formula & symmetry & case & experiment & method & remark & result \\
\hline
monoclinic ordered AlP$_{0.75}$As$_{0.25}$ & Cm & - & - & r²SCAN+D3(BJ) & - & compression modulus 89 GPa \\
trigonal CGePbSn & P3m1 & - & - & GGA-PBE & - & lowest ω$_{opt}$(Γ) (< 0 if imaginary) 34.20 1/cm \\
CuAu-ordered Ga$_{0.5}$Al$_{0.5}$N & P$\bar{4}$m2 & -1.5% uniaxial strain parallel to [001] & Ga0.5Al0.5N (alloy, P63mc): electronic permittivity 4.4 (film, in the basal plane, infrared ellipsometry) & GGA-PBE & - & lowest ω$_{opt}$(Γ) (< 0 if imaginary) 253.3 1/cm; mean electronic dielectric constant ε$_{∞}$ 5.215; n$_{∞}$ (orientational average) 2.284; birefringence (n$_{e}$ − n$_{o}$) -0.009 \\
tetragonal C$_{3}$Hf$_{2}$Zr & I4/mmm & with the lattice vectors of Hf$_{2}$TiC$_{3}$ & - & GGA-PBEsol & without LO-TO splitting & highest-frequency Γ mode without LO–TO splitting 674 1/cm \\